First-principles data

Pd2CuSn [P21/m] by DFT-PBEsol -> average volume per atom 15.2 Å^3/atom
PdNiSi2 [Pmn21], -1% biaxial strain in the (010) plane by PET-MAD-S 1.6 (machine-learned potential) -> average volume per atom 13.3 Å^3/atom
ZnCd$_{2}$N$_{2}$ [I4/mmm], under uniaxial strain of +1.5% in the [110] direction by DFT-PBEsol -> average volume per atom 14.5 Å^3/atom
ordered GaP$_{0.4}$As$_{0.6}$ [I$\bar{4}$m2], under biaxial strain of -2.4% in the (001) plane by DFT (LDA) -> average volume per atom 20.5 Å^3/atom
ordered InP$_{0.5}$As$_{0.5}$ [P$\bar{4}$m2] by DFT (LDA) -> average volume per atom 26.2 Å^3/atom
W$_{2}$HfN$_{3}$ [P2/m], 10 GPa by SevenNet-0 (machine-learned potential) (remark: doubtful: it relaxed to a cell whose proportions differ from the given one's by over 8%) -> average volume per atom 10.2 Å^3/atom
wurtzite HgS, under uniaxial strain of -3.6% in the [11$\bar{2}$0] direction by DFT-PBE -> average volume per atom 26.7 Å^3/atom [expt.: unstrained HgS (F-43m): volume 25.05 Å³/atom (diffraction)]
Al$_{2}$GaScN$_{4}$ [P3m1], under biaxial strain of +1.5% in the (0001) plane by DFT-PBEsol -> average volume per atom 11.8 Å^3/atom
ordered Ta$_{0.5}$Nb$_{0.5}$C [P$\bar{6}$m2], under biaxial strain of -1.5% in the (0001) plane by WC -> average volume per atom 11.1 Å^3/atom
TaMoN2 [P-6m2] by SevenNet-0 (machine-learned potential) (remark: doubtful: it relaxed to a cell whose proportions differ from the given one's by over 8%) -> average volume per atom 10.6 Å^3/atom
Bi$_{2}$LiKO$_{6}$ [R3m] by DFT-PBE -> average volume per atom 15.9 Å^3/atom
WHfN$_{2}$ [P$\bar{6}$m2], under biaxial strain of +1% in the (10$\bar{1}$0) plane by SevenNet-l3i5 (machine-learned potential) -> average volume per atom 11.4 Å^3/atom